Q: What does PET-OMat-S+D3(BJ) (machine-learned potential) give for Sc3GaN4 (I4/mmm) (at 2.5 GPa)?
A: The cell volume per atom is 10.8 A^3/atom.

Q: What does HISS give for Rb4ZnP2 (R-3m) (remark: without LO-TO splitting)?
A: The highest Γ-point phonon frequency is 420 cm^-1.

Q: What does r²SCAN give for LuTaS4 (C2/c)?
A: The lowest zone-centre optic mode frequency (negative when imaginary) is 70.03 cm^-1.

Task: estimate the GFN1-xTB (tight binding) result for Ga$_{2}$AlP$_{2}$As (P3m1, #156) (remark: without LO-TO splitting).
Answer: highest Γ-point phonon frequency 400 cm^-1

Task: estimate the PET-OMat-S (machine-learned potential) result for Zn$_{2}$PBr (I$\bar{4}$2d, #122).
Answer: Voigt–Reuss–Hill shear modulus 15.73 GPa, E$_{VRH}$ 41.49 GPa, elastic stiffness coefficient c$_{11}$ 51.82 GPa, elastic stiffness coefficient c$_{12}$ 28.55 GPa, elastic stiffness coefficient c$_{13}$ 29.97 GPa and elastic stiffness coefficient c$_{33}$ 65.43 GPa

Q: What does PET-OMat-S (machine-learned potential) give for In6As5Sb (P-4m2)?
A: The elastic stiffness coefficient c$_{44}$ is 31.60 GPa, the Poisson's ratio (Hill) is 0.282, the calculated Vickers hardness (empirical relation) is 3.562 GPa, the longitudinal sound speed in the polycrystalline material is 3.815 km s⁻¹, the S-wave velocity of the polycrystalline material is 2.103 km s⁻¹ and the Debye temperature from elastic constants is 222.7 K.

Q: What does MACE-MPA-0 (machine-learned potential) give for CaSnN2O8 (C2/m)?
A: The cell volume per atom is 12.0 A^3/atom.

Q: What does GGA-PBEsol give for Cu$_{2}$NiZrO$_{4}$ (P2/m, #10) (remark: without LO-TO splitting)?
A: The highest Γ-point phonon frequency is 693 cm^-1.

Q: What does HSE12s give for CaSc$_{2}$Rh$_{3}$ (P4/mmm, #123)?
A: The calculated energy band gap is 0.00 eV.

Task: estimate the r²SCAN result for YWO$_{4}$ (Cmmm, #65) ((001) biaxial strain, ε = -2%).
Answer: DOS within ~0.2 eV of E$_{F}$ 0.399 states/eV per atom, E(ε) − E(0) 9.315 meV per atom and average in-plane stress (tensile positive) -6.082 GPa

Task: estimate the rVV10 result for Ca$_{3}$Tl$_{3}$SeS$_{2}$Cl$_{3}$ (Cm, #8) (+2% uniaxial deformation along [100], cell otherwise fixed).
Answer: lowest zone-centre optic mode frequency (negative when imaginary) 40.93 cm^-1

Q: What does GGA-PBEsol give for CsNaH$_{4}$N$_{2}$ (Pm, #6)?
A: The conduction-band effective mass is 0.44 m_e.

Q: What does GGA-PBEsol give for MgLaIrGe$_{2}$ (I$\bar{4}$m2, #119)?
A: The cell volume per atom is 19.2 A^3/atom.

Task: estimate the r²SCAN result for In$_{4}$SbPBi$_{2}$ (I$\bar{4}$, #82) (ε$_{biax}$ = +3% in the (001) plane, all other strains zero).
Answer: E(ε) − E(0) 17.33 meV per atom and average in-plane stress (tensile positive) 2.538 GPa

Q: What does rMS-RPBEl give for Sr$_{2}$SbSnP (P2$_{1}$/m, #11)?
A: The conduction-band effective mass is 0.19 m_e.

Q: What does HSE give for GaB$_{2}$N$_{2}$P (I$\bar{4}$m2, #119) (pressurized to 9 GPa)?
A: The calculated energy band gap is 1.83 eV.

Q: What does vdW-DF3-opt2 give for monteponite (CdO)?
A: The cell volume per atom is 13.3 A^3/atom.
Experimentally, it has a volume of 12.95 Å³/atom (diffraction).

Q: What does GGA-PBEsol give for ordered Al$_{0.5}$In$_{0.5}$Sc (Cmcm, #63) (remark: doubtful: this method may have relaxed the cell to another structure than the given one)?
A: The DOS within ~0.2 eV of E$_{F}$ is 0.528 states/eV per atom.

Task: estimate the TASK result for AlInGaBSbAs$_{3}$ (Pm, #6).
Answer: harmonic mean of the directional hole effective masses 0.183 m_e

Task: estimate the r2SCAN+rVV10 result for GeS (P3m1, #156).
Answer: cell volume per atom 23.6 A^3/atom
When GeS (Pnma) is measured, the volume is 20.48 Å³/atom (diffraction).

Q: What does PET-MAD-S 1.6 (machine-learned potential) give for Ga2AlN2As (P3m1)?
A: The elastic stiffness coefficient c$_{44}$ is 59.96 GPa, the Poisson's ratio (Hill) is 0.306, the longitudinal sound speed in the polycrystalline material is 6.330 km s⁻¹, the S-wave velocity of the polycrystalline material is 3.347 km s⁻¹ and the Debye temperature from elastic constants is 459.7 K.

Q: What does HISS give for YMn₂Si₂ (Fmmm)?
A: The net spin moment is 1.60 Bohr magnetons per atom.

Q: What does r²SCAN give for Pd$_{9}$AlIn$_{2}$ (Immm, #71) (ε$_{biax}$ = +2.4% in the (001) plane, all other strains zero)?
A: The lowest zone-centre optic mode frequency (negative when imaginary) is 54.97 cm^-1.

Task: estimate the GGA-PBEsol result for Cu$_{2}$HgSnSe$_{2}$STe (Cm, #8).
Answer: cell volume per atom 24.5 A^3/atom

Q: What does r²SCAN give for InAl2PSb2 (P3m1)?
A: The lowest zone-centre optic mode frequency (negative when imaginary) is 40.25 cm^-1, the mean κ$_{lat}$ (T = 300 K) is 14.90 W/(m K), the phonon thermal conductivity perpendicular to the c-axis at 300 K is 17.22 W/(m K), the c-axis lattice thermal conductivity at 300 K is 10.27 W/(m K) and the lattice thermal conductivity (κ$_{xx}$ + κ$_{yy}$ + κ$_{zz}$)/3 at 300 K with one isotope per element is 15.08 W/(m K).

Q: What does GGA-PBEsol give for Mg$_{2}$CdZnTe$_{4}$ (P$\bar{4}$m2, #115) (pressurized to 6 GPa)?
A: The cell volume per atom is 28.7 A^3/atom.

Task: estimate the AFQMC result for Ba$_{2}$H$_{2}$Br$_{3}$Cl (Pm, #6).
Answer: atomisation energy per atom 3.756 eV/atom

Task: estimate the GGA-PBEsol result for IrB (Cmcm).
Answer: DOS within ~0.2 eV of E$_{F}$ 0.196 states/eV per atom, average Fermi velocity 5.920 10⁵ m/s, Drude plasma energy ħω_p averaged over directions 4.389 eV and product of resistivity and electron mean free path, averaged over directions 16.55 10⁻¹⁶ Ω m²

Task: estimate the GGA-PBEsol result for Ba2CdSb2 (Cmc21).
Answer: conduction-band effective mass 0.16 m_e

Task: estimate the r²SCAN result for AuSn$_{2}$Sb (R$\bar{3}$m, #166).
Answer: ab-plane electron-phonon resistivity at 300 K 13.90 uOhm cm, e-ph resistivity at 300 K (I ∥ c) 12.92 uOhm cm, electron-phonon coupling constant λ 0.667 and electronic mean free path at T = 300 K 8.672 nm

Q: What does evGW0@r2SCAN give for Sn$_{2}$Pb$_{2}$S$_{2}$TeSe (Pm, #6) (+2.4% uniaxial deformation along [100], cell otherwise fixed)?
A: The calculated smallest direct gap is 1.489 eV.

Task: estimate the GGA-PBEsol result for LaGa$_{6}$Zn (P4/mmm, #123).
Answer: cell volume per atom 19.0 A^3/atom